Computed values

Q: What does r²SCAN give for Ta2ZrCaO2N4 [P1]?
A: The incompressibility is 196 GPa.

Task: estimate the r²SCAN+rVV10 result for Zn2PI [I-42d].
Answer: incompressibility 47 GPa

Q: What does r²SCAN give for Pt7AsS13 [P2/m]?
A: The incompressibility is 48 GPa.

Q: What does r²SCAN give for PdBr2 [Pnma]?
A: The incompressibility is 9 GPa.

Q: What does r²SCAN give for MgRu2Ir3 [P-6m2]?
A: The incompressibility is 274 GPa.

Task: estimate the r²SCAN+U result for NaCoRh2O5 [Cmcm].
Answer: incompressibility 150 GPa

Q: What does r²SCAN give for CsInHf7O16 [P1]?
A: The incompressibility is 121 GPa.

Task: estimate the PBEsol result for Zr2BS MAX phase.
Answer: incompressibility 155 GPa

Q: What does r²SCAN+U give for alpha-CuMoO4 [P-1]?
A: The incompressibility is 72 GPa.
Experimentally, CuMoO4 (α, P-1) has a bulk modulus of 62 GPa (third-order Birch-Murnaghan fit, B' = 5.1, high-pressure powder XRD).

Task: estimate the r²SCAN result for monoclinic TiO.
Answer: incompressibility 207 GPa

Task: estimate the r²SCAN result for ordered Mg0.7Zn0.3F2 [Pmn21].
Answer: incompressibility 107 GPa

Task: estimate the r²SCAN result for TlPt2Fe6LaSb24 [R-3].
Answer: incompressibility 95 GPa

Q: What does r²SCAN give for CuHfSi [Pnma]?
A: The incompressibility is 165 GPa.

Q: What does r²SCAN give for ordered LiMg0.5Hg0.375Zn0.125P [P-4m2]?
A: The incompressibility is 59 GPa.

Task: estimate the r²SCAN result for InAlO3 [C2/m].
Answer: incompressibility 163 GPa

Task: estimate the r²SCAN+rVV10 result for Mg3Te2I2 [P-3m1].
Answer: incompressibility 27 GPa

Q: What does r²SCAN give for SrZn4Ge [P-6m2]?
A: The incompressibility is 60 GPa.

Task: estimate the r²SCAN result for VMo [Fd-3m].
Answer: incompressibility 235 GPa

Task: estimate the r²SCAN result for La2Sn2O7 [Fd-3m].
Answer: incompressibility 173 GPa
Measurements on it find a bulk modulus of 188.9 GPa (powder, ultrasonic resonance).

Q: What does r²SCAN+rVV10 give for GaTe [P-3m1]?
A: The incompressibility is 26 GPa.
Measurements on GaTe (C2/m) find a bulk modulus of 30 GPa (lattice constants under pressure).

Q: What does r²SCAN+U give for Ni8Mg9O18 [P321]?
A: The incompressibility is 176 GPa.

Task: estimate the r²SCAN result for PdTiZr2 [Cmcm].
Answer: incompressibility 115 GPa

Q: What does r²SCAN+rVV10 give for ullmannite-type IrBiS?
A: The incompressibility is 144 GPa.

Q: What does r²SCAN+U give for NiPbNa2O4 [C2/c]?
A: The incompressibility is 104 GPa.